Computed values

Crystal & Symmetry & Case & Theory & Remark & Result & observed \\
\hline
Be$_3$ZnS$_2$Te$_2$ & R3m & - & vdW-DF-cx & - & calculated energy band gap 1.95 eV & - \\
YLuO3 & P3m1 & +0.8% uniaxial strain along [0001] & MACE-MPA-0 (machine-learned potential) & - & atomic volume 13.3 Å^3/atom & - \\
CdHgSTe & R3m & +1.5% shear strain between [1-100] and [0001] & PET-OMat-S (machine-learned potential) & - & elastic strain energy 0.179 meV atom⁻¹; shearing stress 0.133 GPa & - \\
vanadium diboride (VB$_2$) & P6/mmm & in the NbB$_2$ lattice & DFT (PBE) & - & density of states within about 0.2 eV of the Fermi energy 0.585 states/eV per atom; ⟨v$_F$⟩ 3.792 10⁵ m/s & - \\
YScAl$_2$N$_4$ & Fmmm & - & SevenNet-0 (machine-learned potential) & - & enthalpy of formation -1.35 eV/atom & - \\
manganese chromite (MnCr$_2$O$_4$) & F$\bar{4}$3m & -2% biaxial strain parallel to (001) & SevenNet-0 (machine-learned potential) & - & atomic volume 11.2 Å^3/atom & unstrained MnCr2O4 (Fd-3m): volume = 10.72 Å³/atom (diffraction) \\
tantalum pentoxide (Ta$_2$O$_5$) & Cmmm & - & r2SCAN+rVV10 & doubtful: it includes the strain energy of another functional's geometry & E − E(Pbam) -129.4 meV atom⁻¹ & - \\
FeCo$_2$B & Pnma & - & WC & - & density of states within about 0.4 eV of the Fermi energy 0.897 states/eV per atom; spin polarisation of the electronic states near the Fermi level -54.23 %; largest single-site spin moment (m$_{max}$) 2.240 μB & - \\
K$_4$MgCo$_3$F$_{12}$ & C2 & - & PBE+U & - & largest single-site spin moment (m$_{max}$) 2.800 μB & - \\
Al2SeS & Pmn21 & - & HSE06@PBE & - & calculated energy band gap 2.44 eV & - \\
Pb2SbPO6 & Fm-3m & - & optB86b-vdW & doubtful: it includes the strain energy of another functional's geometry & enthalpy of formation -1.49 eV/atom & - \\
PtPdSi2 & P21/m & - & DFT (PBEsol) & - & a 5.571 Å; b lattice parameter 3.534 Å; length of lattice vector c 5.986 Å; ρ 10.08 g/cm^3; average nearest-neighbor distance 2.428 Å; conventional-cell β 90.12 deg & - \\